Calculated properties

r²SCAN predicts that Cu2CdGeSe3Te (Cm) (-0.5% uniaxial strain along [010]) has a lattice parameter a of 8.327 Å, a cell length b of 8.256 Å, a length of lattice vector c of 6.992 Å, a density ρ of 5.762 g cm⁻³, an average nearest-neighbor distance ⟨dNN⟩ of 2.462 Å and a d_min(Se–first shell) of 2.409 Å.

Experimentally, K4CdAs2 (R-3m) at ambient pressure has a = 5.797, c = 27.724 Å (diffraction structure determination). r²SCAN gives K4CdAs2 (R-3m) (at 2 GPa) a lattice parameter a of 5.581 Å, a length of lattice vector c of 27.10 Å, a density ρ of 2.854 g cm⁻³, an average nearest-neighbor distance ⟨dNN⟩ of 2.921 Å, a d_min(Cd–first shell) of 2.457 Å and a maximum first-shell bond length around cadmium of 2.457 Å.

r²SCAN predicts that Sc1 Sn1 Te1 (P4/nmm, no. 129) (at 1 GPa) has a lattice parameter a of 4.073 Å, a length of lattice vector c of 9.001 Å, a density ρ of 6.479 g cm⁻³, an average nearest-neighbor distance ⟨dNN⟩ of 2.968 Å, a d_min(Sc–first shell) of 3.011 Å and a maximum first-shell bond length around scandium of 3.231 Å.

r²SCAN predicts that Ag1 Pd1 Sc1 (Fmm2, no. 42) has a lattice parameter a of 4.872 Å, a cell length b of 4.874 Å, a length of lattice vector c of 8.922 Å, a density ρ of 8.128 g cm⁻³, an average nearest-neighbor distance ⟨dNN⟩ of 2.813 Å and a mean nearest-neighbour (NN) distance of silver for a coordination number of 10 of 2.895 Å.

rVV10 predicts that Ca2AsPS6 (R3) has a lattice parameter a of 6.589 Å, a length of lattice vector c of 19.51 Å, a density ρ of 2.570 g cm⁻³ and an average nearest-neighbor distance ⟨dNN⟩ of 2.276 Å.

HSE06 gives Ag1 Na1 Se4 Y2 (P2/m, no. 10) a lattice parameter a of 7.181 Å, a cell length b of 4.128 Å, a length of lattice vector c of 7.140 Å, a density ρ of 5.204 g cm⁻³, an average nearest-neighbor distance ⟨dNN⟩ of 2.889 Å and a cell angle beta (conventional cell) of 109.7 °.

r²SCAN gives Al1 Ga1 In2 O6 (P-6m2, no. 187) ((0001) plane strained biaxially by +1.6%) a lattice parameter a of 3.345 Å, a length of lattice vector c of 11.80 Å, a density ρ of 6.133 g cm⁻³, an average nearest-neighbor distance ⟨dNN⟩ of 1.966 Å, a d_min(In–first shell) of 2.195 Å and a maximum first-shell bond length around indium of 2.196 Å.

When unstrained Co1 Mn2 Sn1 (F-43m) is measured, a = 6.059 Å (polycrystal, powder XRD). r²SCAN predicts that Co1 Mn2 Sn1 (F-43m, no. 216) (under uniaxial strain of -2.4% in the [111] direction) has a lattice parameter a of 6.180 Å, a density ρ of 8.098 g cm⁻³, an average nearest-neighbor distance ⟨dNN⟩ of 2.602 Å, a d_min(Sn–first shell) of 2.630 Å, a maximum first-shell bond length around tin of 2.691 Å and an average transverse strain of 0.598 %.